Calculated properties

| formula | symmetry | system | method | calculated bandgap energy [eV] | experimental value |
|---|---|---|---|---|---|
| rhombohedral AsKLi2 | R-3m | - | DFT-PBEsol | 0.4 | - |
| monoclinic ordered ZrTe0.75Se0.25 | Pm | - | DFT-HSE06 | 0.0 | - |
| orthorhombic AgCu2Pd6V3 | Cmmm | - | BEEF-vdW | 0.0 | - |
| rhombohedral F6PbZn(10-10) surface | R-3 | film thickness 4.6 Å | DFT-HSE06 | 1.7 | - |
| rhombohedral HgS3Zn2 | R3m | - | HSEsol | 1.6 | - |
| tetragonal GeHf2 | I4/mcm | - | DFT (LDA) | 0.0 | band gap = 0 eV (metallic, no gap) |
| tetragonal O3SZn4(100) surface | I-42m | film thickness 9.6 Å | DFT-HSE06 | 1.1 | - |
| tetragonal Al2InNi3 | P4/mmm | - | DFT-HSE06 | 0.0 | - |